First-principles data

Within r²SCAN+rVV10, ilmenite NaBiO3 [R-3] is found to have a bulk modulus B_0 of 72 GPa.
SnSe2 [Fdd2] was studied in AMSET (on r²SCAN's bands), where its electron mobility in the photodiode equals 70.2 cm²/Vs and its hole mobility in the photodiode equals 0.4 cm²/Vs.
MgZn3Te4 [I-42m] was studied in HSEsol, where its calculated direct gap E_g^dir equals 2.38 eV, its calculated SOC-corrected band gap equals 2.07 eV, its theoretical density equals 5.20 g/cc and its decomposition energy ΔE_d (compound minus competing phases) equals 12 meV/atom. Measurements on MgZn3Te4 (alloy, F-43m) find a band gap of 2.4 eV (UV-vis-NIR transmittance).
Within DFT (r2SCAN), the (010) CoGeS surface [P21/c] (nonmagnetic calculation) is found to have a γ_surf of 1.27 J m⁻².
Ca6Al7O16F [I-42d] was studied in DFT (r2SCAN), where its phonon mean free path at which the normalized cumulative κ_L reaches 0.5 (BTE with r2SCAN, T = 300 K) equals 6.0 nm and its four-phonon contribution to the total scattering rate of heat-carrying phonons at room temperature (BTE, r2SCAN) equals 23.9 %.
stannite Ag2ZnGeS4 was studied in r²SCAN+rVV10, where its G-modulus equals 20 GPa and its Young's modulus of elasticity equals 54 GPa.
Within DFT (r2SCAN), Zr4Ga2S [C2/m] is found to have a ΔH_f of -0.95 eV per atom.
Within r²SCANh, Hg2CdTe2Se [P3m1] is found to have a calculated E_g of 0.25 eV.